- KOH [P21/c]: PET-OMATPES (a learned potential that was trained on r²SCAN), at its own relaxed structure and not DFT's average volume per atom 13.5 Å^3/atom; vs lab value: volume 14.04 Å³/atom (diffraction)
- Ba2 Bi1 In1 S5 [Cmc21, orthorhombic]: revTPSS calculated band gap 1.57 eV; vs lab value: band gap 1.55 eV (UV-vis-NIR optical absorption)
- δ-yttrium sulfide: r²SCAN cell length a 10.200 Å, lattice parameter β 98.64 °
- Eu1 Ge3 Ir1 [I4mm, tetragonal]: HSE06, corrected for spin-orbit coupling formation enthalpy -0.62 eV/atom